{"formula": "B3 beryllium telluride", "case": "under 4 GPa", "xc": "GW (G0W0 from LDA)", "calculated minimum direct band gap [eV]": 4.603, "measured": "BeTe (F-43m) at ambient pressure: smallest direct gap = 4.1 eV (298 K)"}
{"formula": "AlInO3", "sg": "R3m", "case": "+2.4% equibiaxial strain in (0001)", "xc": "PBE", "CBM effective mass [m₀]": 0.24}
{"formula": "W2TaTi", "sg": "Cmm2", "xc": "PBEsol", "calculated E_gap [eV]": 0.00}
{"formula": "zinc-blende gallium phosphide", "sg": "F-43m", "case": "-2% equibiaxial strain in (111)", "xc": "HSE06", "calculated E_gap [eV]": 2.08, "measured": "unstrained GaP (F-43m): band gap = 2.26 eV (300 K)"}